Calculated properties

compound  space group  functional  result  measured
CeCoIn5  P4/mmm  B3LYP  lattice constant a 4.795 Å; lattice constant c 7.677 Å  a = 4.613, c = 7.551 Å (time-of-flight neutron powder diffraction)
Pd2Al  Pnma  r²SCANh  lattice constant a 5.411 Å; lattice constant b 4.056 Å; lattice constant c 7.787 Å  -
ZnAl2O4 spinel  Fd-3m  rev-vdW-DF2  lattice constant a 8.132 Å  a = 8.12 Å (gahnite, spinel)
sodalite-type Ca4Al6WO16  I-43m  rVV10  lattice constant a 9.432 Å  a = 9.29 Å (diffraction)
praseodymium dihydride (PrH2)  Fm-3m  optB86b-vdW  lattice constant a 5.530 Å  a = 5.515 Å (face-centred cubic)
AlV4S8  F-43m  HSE06+D3  lattice constant a 9.646 Å  a = 9.688 Å (single crystal, single-crystal X-ray diffraction)
K2CuNbS4  Fddd  MS2  lattice constant a 5.506 Å; lattice constant b 13.224 Å; lattice constant c 23.318 Å  a = 5.585, b = 13.132, c = 23.126 Å (diffraction, on the paper's own axes)
YFe3  R-3m  PBEsol  lattice constant a 4.982 Å; lattice constant c 23.826 Å  a = 5.133, c = 24.6 Å (PuNi3 type)
calcium zinc oxysulfide (CaZnOS)  P6_3mc  LDA  lattice constant a 3.685 Å; lattice constant c 11.068 Å  a = 3.757 Å (hexagonal)
anti-CdCl2-type yttrium hypocarbide  -  revPBE  lattice constant a 3.632 Å; lattice constant c 18.517 Å  a = 3.625, c = 17.964 Å (diffraction)
antifluorite diberyllium boride  Fm-3m  LAK  lattice constant a 4.571 Å  a = 4.661 Å (fluorite type)
TlInP2Se6  P-1  rev-vdW-DF2  lattice constant a 6.502 Å; lattice constant b 7.553 Å; lattice constant c 12.223 Å; cell angle α 100.14 degrees; cell angle β 93.73 degrees; cell angle γ 114.17 degrees  -
ytterbium(III) phosphide (YbP)  Fm-3m  vdW-DF-cx  lattice constant a 5.543 Å  a = 5.554 Å (NaCl type)
rocksalt lanthanum monoselenide  -  r²SCAN  lattice constant a 6.109 Å  a = 6.063 Å (X-ray diffraction)
HoPt2  Fd-3m  LDA  lattice constant a 7.509 Å  a = 7.591 Å (powder X-ray diffraction)
Th3P4-type La3Te4  -  BEEF-vdW  lattice constant a 9.762 Å  a = 9.626 Å (cubic Th3P4 type, 300 K, powder XRD Rietveld)
Na2In2GeSe6  Cc  r²SCAN+rVV10  lattice constant a 12.725 Å; lattice constant b 8.096 Å; lattice constant c 12.822 Å; cell angle β 108.90 degrees  -
Pr3Ga3Ge2O10S3  P-62c  r²SCAN  lattice constant a 10.109 Å; lattice constant c 7.411 Å  -
layered perovskite Sr2RuO4  I4/mmm  MS2  lattice constant a 3.891 Å; lattice constant c 12.663 Å  a = 3.875, c = 12.728 Å (K2NiF4 type)
BaSn2S5  Pccn  vdW-DF2  lattice constant a 6.930 Å; lattice constant b 11.100 Å; lattice constant c 11.743 Å  a = 6.674, b = 10.607, c = 11.394 Å (293 K, diffraction, on the paper's own axes)
MnPS3  C2/m  PBE  lattice constant a 6.060 Å; lattice constant b 10.498 Å; lattice constant c 7.739 Å; cell angle β 105.29 degrees  a = 6.083, b = 10.534, c = 6.801 Å (powder XRD refinement, on the paper's own axes)
α-bismuth sesquioxide  P2_1/c  PBEsol  lattice constant a 5.853 Å; lattice constant b 8.098 Å; lattice constant c 7.424 Å; cell angle β 112.39 degrees  a = 5.849, b = 8.166, c = 7.51 Å (monoclinic alpha, P21/c setting, on the paper's own axes)
Ba2BiInSe5  Cmc21  B3LYP  lattice constant a 4.393 Å; lattice constant b 19.803 Å; lattice constant c 13.625 Å  a = 4.328, b = 19.117, c = 13.181 Å (293 K, diffraction, on the paper's own axes)
calcium tantalum oxynitride (CaTaO2N)  Pmc2_1  BLYP  lattice constant a 7.905 Å; lattice constant b 5.647 Å; lattice constant c 5.789 Å  -